Heusler HoAu2In: theory against experiment

Lattice constant a: measured: 6.87 Å (Heusler type, 298 K, cubic cell doubled relative to CsCl cell) | calculated: PBEsol 6.895 Å
Volume: measured: 20.27 Å³/atom (diffraction) | calculated: PBEsol 20.49 Å³/atom; r2SCAN 20.65 Å³/atom; MACE-MPA-0 (machine-learned potential) 21.31 Å³/atom